First-principles data

Compound & Space group & Method & Remark & Result & observed \\
\hline
K2NiF4-type NiRb2F4 & - & r²SCAN+U and HSE06 & - & ε_inf 2.20; ionic part of the relative permittivity 3.34; index of refraction 1.48; Δn 0.013; sub-gap reflectivity R 0.038; electronic polarisability 7.83 Å³ per formula unit & - \\
fluorite cadmium(II) fluoride & - & HSE06 & - & ε_inf 2.51; index of refraction 1.59; Δn 0.000; sub-gap reflectivity R 0.051; electronic polarisability 3.13 Å³ per formula unit & electronic permittivity 2.4, refractive index 1.56 (at 589 nm, 298 K) \\
SnCr2ZnO6 & R3, rhombohedral & r²SCAN+U and HSE06 & - & ε_inf 4.60; ionic part of the relative permittivity 7.34; index of refraction 2.14; Δn 0.024; sub-gap reflectivity R 0.133; electronic polarisability 13.7 Å³ per formula unit & - \\
Ti2Ca2O5Se2 & C2/m, monoclinic & HSE06 & - & ε_inf 4.94; index of refraction 2.22; Δn 0.140; sub-gap reflectivity R 0.144; electronic polarisability 24.0 Å³ per formula unit & - \\
C5H10ErNO8 & P2_1, monoclinic & HSE06 & - & ε_inf 2.55; index of refraction 1.60; Δn 0.035; sub-gap reflectivity R 0.053; electronic polarisability 17.8 Å³ per formula unit & - \\
Cu2MnHfS4 & I-42m & HSE06 & - & ε_inf 6.41; index of refraction 2.53; Δn 0.054; sub-gap reflectivity R 0.188; electronic polarisability 24.8 Å³ per formula unit & - \\
Ruddlesden-Popper TiYNaO4 & Pbcm, orthorhombic & r²SCAN & has imaginary modes & ε_inf 4.02; index of refraction 2.01; Δn 0.116; sub-gap reflectivity R 0.112; electronic polarisability 10.4 Å³ per formula unit; maximum polar-mode LO frequency ω_LO 916 cm-1 & - \\
Li5NBr2 & Immm, orthorhombic & HSE06 & - & ε_inf 3.37; index of refraction 1.84; Δn 0.028; sub-gap reflectivity R 0.087; electronic polarisability 14.5 Å³ per formula unit & - \\